Calculated properties

Crystal & Symmetry & Case & Theory & V/N [Å³ per atom] & experiment \\
\hline
anatase TiO$_2$ & - & under an applied pressure of 4.5 GPa & PET-OMAD-S (machine-learned potential) & 11.0 & TiO2 (I41/amd) at ambient pressure: volume 11.36 Å³/atom (diffraction) \\
wurtzite ZnS & P6$_3$mc & (0001) biaxial strain, ε = -2% & Stillinger-Weber (force field) & 19.4 & unstrained ZnS (P63mc): volume 19.81 Å³/atom (diffraction) \\
Au & - & under an applied pressure of 3 GPa & vdW-DF-cx & 17.2 & Au (Fm-3m) at ambient pressure: volume 16.88 Å³/atom (293 K, diffraction) \\
B2 ScCu & Pm$\bar{3}$m & - & PBE & 17.2 & volume 17.26 Å³/atom (diffraction) \\
hexagonal TaP & P6$_3$/mmc & - & r2SCAN+SOC & 15.9 & - \\
trigonal HgZn$_2$S$_3$ & P3m1 & - & LDA & 20.4 & - \\
rock-salt SnP & Fm$\bar{3}$m & - & PBEsol & 21.0 & - \\
Li2AgPb & F-43m & - & LDA & 17.4 & volume 18.61 Å³/atom (diffraction) \\
chalcopyrite CdSnAs$_2$ & - & - & PBE & 29.4 & - \\
trigonal BeZnS$_2$ & P3m1 & - & r2SCAN+rVV10 & 16.8 & - \\
rhombohedral KYTe$_2$ & R$\bar{3}$m & - & LAK & 36.8 & - \\
NaTl-type LiCd & Fd-3m & - & PBEsol & 18.1 & - \\
cubic HfNi$_2$Ga & Fm$\bar{3}$m & - & PBEsol & 13.5 & volume 13.81 Å³/atom (diffraction) \\
alpha-cristobalite SiO$_2$ & P4$_1$2$_1$2 & under an applied pressure of 1.5 GPa & LAK & 13.0 & SiO2 (P41212) at ambient pressure: volume 14.36 Å³/atom (301 K, diffraction) \\
tetragonal LaAlGe & I4$_1$md & (001) biaxial strain, ε = +1.2% & revPBE+D3(BJ) & 22.9 & unstrained LaAlGe (I41md): volume 23.23 Å³/atom (diffraction) \\
rhombohedral CdCl$_2$ & R$\bar{3}$m & (0001) biaxial strain, ε = -1.2% & PBE+D3(BJ) & 24.5 & unstrained CdCl2 (R-3m): volume 24.94 Å³/atom (diffraction) \\
tetragonal B$_3$N$_2$P & I$\bar{4}$m2 & - & PBE & 7.7 & - \\
tetragonal InAl$_2$N$_3$ & I$\bar{4}$m2 & (001) biaxial strain, ε = -3% & PBEsol & 11.7 & - \\
cristobalite-type BAsO$_4$ & - & under an applied pressure of 5 GPa & LDA & 10.3 & BAsO4 (I-4) at ambient pressure: volume 11.26 Å³/atom (diffraction) \\
cubic RhCuAl & F$\bar{4}$3m & - & LDA & 14.4 & - \\
cubic MgAg$_2$Al & Fm$\bar{3}$m & - & PET-OMAD-S (machine-learned potential) & 16.6 & - \\
tetragonal Li$_2$ZnCdAs$_2$ & P$\bar{4}$m2 & - & PBEsol & 18.6 & - \\
tetragonal SiS$_2$ & P4$_1$2$_1$2 & - & PBEsol & 21.4 & SiS2 (I-42d): volume 21.34 Å³/atom (diffraction) \\
MgCuSn & F-43m & - & PBEsol & 19.4 & volume 20.09 Å³/atom (diffraction) \\
rock-salt SrSe & Fm$\bar{3}$m & - & r2SCAN & 30.9 & volume 30.23 Å³/atom (diffraction) \\
NaCl & - & under an applied pressure of 6 GPa & LDA & 17.9 & NaCl (Fm-3m) at ambient pressure: volume 22.19 Å³/atom (diffraction) \\
hexagonal BN & P$\bar{6}$m2 & - & GFN1-xTB (tight binding) & 6.1 & BN (F-43m): volume 5.91 Å³/atom (diffraction) \\
L12 YPt$_3$ & - & - & PBEsol & 16.7 & volume 16.84 Å³/atom (diffraction) \\
α-Ti & P63/mmc & +0.8% biaxial strain in the (0001) plane & AM05 & 16.9 & unstrained Ti (P63/mmc): volume 17.64 Å³/atom (diffraction) \\
Ir & - & - & rev-vdW-DF2 & 14.4 & volume 14.15 Å³/atom (diffraction) \\
tetragonal LuCu$_2$Si$_2$ & I4/mmm & - & r2SCAN & 15.0 & - \\
half-Heusler LiMgP & F-43m & - & PET-OMAD-S (machine-learned potential) & 17.7 & - \\